Calculated properties

Ba2ZrTiO6 in P4mm; DFT-HSE06; calculated widest DOS gap near the Fermi level E_F 3.935 eV; calculated energy separation between the highest filled and lowest empty states 3.935 eV [experimental value: Ba2ZrTiO6 (alloy, Pm-3m): band gap = 3.3 eV (diffuse reflectance)]
zinc aluminate spinel, neutral O monovacancy (VO), 28 atoms per supercell, pure elements as reference; DFT-r2SCAN; formation energy E_f 6.35 eV